Simulation summary

Q: What does PET-OMat-S+D3(BJ) (machine-learned potential) give for Ba2H2Se (space group I4/mmm) (+1% (100) biaxial strain) (remark: without LO-TO splitting)?
A: The top zone-centre optical mode is 831 cm^-1.

Task: estimate the DFT-PBEsol result for brookite TiO2 (space group Pbca) (+1.6% uniaxial strain along [001]) (remark: without LO-TO splitting).
Answer: top zone-centre optical mode 832 cm^-1
In experiments on unstrained TiO2 (rutile, P42/mnm), the highest zone-centre phonon is 826 cm⁻¹ (Raman-active B2g mode).

Q: What does DFT-HSE06 give for D03 Fe3Ge (remark: doubtful: the run may have ended in a false, metastable or unconverged electronic or spin state)?
A: The density of states within about 0.2 eV of the Fermi energy is 0.755 states/eV per atom, the spin polarization ratio near the Fermi energy is -72.13 % and the maximum site-projected spin moment is 3.033 μ_B.
Experiment gives Fe3Ge (Pm-3m) an ordered moment of 2.2 μB (for Fe, magnetization and Mossbauer spectroscopy).

Task: estimate the HSE06+D3 result for Cl2GaI (space group P-1).
Answer: calculated bandgap 4.45 eV